Within vdW-DF3-opt2, lithium fluoride is found to have an incompressibility of 73 GPa. In experiments on it, the bulk modulus is 66.5 GPa (powder, equation-of-state fit, energy-dispersive X-ray diffraction).
cubic gadolinium(III) nitride (Fm$\bar{3}$m) was studied in rVV10, where its formation enthalpy equals -1.69 eV per atom. As measured, it has a formation enthalpy of -331 kJ/mol (rock salt).
Zr5Sn3 (P63/mcm) was studied in r²SCANh, where its atomic volume equals 22.6 Å3/atom.
Within PBEsol with ACBN0's U's, Cs2AgBiCl6 double perovskite (Fm-3m) (on the r2SCAN+rVV10 structure) is found to have a calculated electronic band gap of 2.51 eV. Measurements on Cs2AgBiCl6 (Fm-3m) find an optical gap of 2.5 eV (from a Tauc plot for an indirect gap, at an unstated temperature, by diffuse reflectance, on a single crystal).
Within revTPSS, scacchite (manganous chloride) (R$\bar{3}$m) is found to have a formation enthalpy of -1.14 eV per atom. Experiment gives it a formation enthalpy of -115.2 kcal/mol (CdCl2 type, 298 K).
CsCl-type thallium monobromide was studied in HSEsol, where its θ$_D$ equals 126 K. In the lab, TlBr (Pm-3m) shows a Debye temperature of 114 K (from elastic constants).
tetragonal indium metal (I4/mmm) was studied in r2SCAN meta-GGA, where its cohesive energy equals 2.40 eV per atom. Experimentally, it has a cohesive energy of 244 kJ/mol (heat of atomization at 298 K).
Within PBE0, Bi12GeO20 (I23) is found to have a calculated electronic band gap of 4.41 eV. In the lab, Bi12GeO20 (I23) shows an optical gap of 3.0 eV (approximate absorption edge).
CsCl-type ZrIr was studied in B3LYP, where its atomic volume equals 18.4 Å3/atom. In experiments on it, the volume is 18.26 Å³/atom (diffraction).
B2 caesium auride (at the r²SCAN equilibrium geometry) was studied in r²SCAN with independent particles and HSE06's gap, where absorption reaches 1 per μm (remark: by direct transitions alone, 0.67 eV above the indirect gap), where its calculated E$_g$^opt equals 1.84 eV. When it is measured, the optical gap is 2.6 eV (optical absorption).
argyrodite-type Ag$_7$AsS$_6$ was studied in rev-vdW-DF2, where its calculated minimum direct band gap equals 0.39 eV.
uvarovite garnet Ca$_3$Cr$_2$Si$_3$O$_{12}$ was studied in vdW-DF3-opt2 (remark: in its own antiferromagnetic order), where its net magnetic moment μ equals 0.00 Bohr magnetons per atom.
Within DFT (PBEsol), Cu2CdSiS4 (Pmn21) is found to have an atomic volume of 18.6 Å3/atom. Experimentally, it has a volume of 19.24 Å³/atom (diffraction).
Within BLYP, RbPSe6 (Pca21) (remark: it relaxed far from the starting structure) is found to have an atomic volume of 57.9 Å3/atom. In the lab, it shows a volume of 28.92 Å³/atom (293 K, diffraction).
kosmochlor (NaCrSi$_2$O$_6$) was studied in HSE06+D3, where its calculated electronic band gap equals 4.95 eV.
Within r²SCANh, cubic potassium metaniobate is found to have an atomic volume of 12.6 Å3/atom. In the lab, KNbO3 (P4mm) shows a volume of 12.98 Å³/atom (diffraction).
zinc blende mercury(II) selenide (F$\bar{4}$3m) (at the r2SCAN+rVV10 geometry) was studied in HSE06 hybrid DFT, where its calculated electronic band gap equals 0.00 eV. When HgSe (F-43m) is measured, the band gap is 0.0 eV (zero-gap material).
Within BLYP, alpha-nickel sulphide (P6$_3$/mmc) is found to have an elastic stiffness constant C$_{33}$ of 149 GPa, an elastic stiffness constant C$_{44}$ of 6.0 GPa and an elastic stiffness constant C$_{66}$ of 27.7 GPa.
Within DFT (PBE), rock salt zirconium(IV) carbide (Fm$\bar{3}$m) is found to have an elastic stiffness constant C$_{33}$ of 461 GPa, an elastic stiffness constant C$_{44}$ of 152 GPa and an elastic stiffness constant C$_{66}$ of 152 GPa. Experimentally, it has a C44 of 159.3 GPa (rock salt, single crystal).
rutile zinc(II) fluoride (P4$_2$/mnm) was studied in HSE06+D3, where its calculated electronic band gap equals 6.15 eV. Measurements on ZnF2 (P42/mnm) find a band gap of 7.0 eV.
Within an optimally tuned hybrid with spin-orbit coupling, orthorhombic BaZn$_2$As$_2$ (at the r²SCAN equilibrium geometry) is found to have a calculated minimum direct band gap of 0.74 eV.
Li2WO3(TeO3) (P21/c) was studied in HSE06+D3, where its calculated electronic band gap equals 4.82 eV.
orthorhombic TlTaS$_3$ (Pnma) was studied in r2SCAN meta-GGA, where its lattice parameter a equals 9.336 Å and its lattice parameter c equals 14.455 Å. Experiment gives it a = 9.228, b = 3.503, c = 14.209 Å (diffraction, on the paper's own axes).
zirconium nickel stannide half-Heusler was studied in BLYP, where its atomic volume equals 20.2 Å3/atom. Experimentally, it has a volume of 18.91 Å³/atom (diffraction).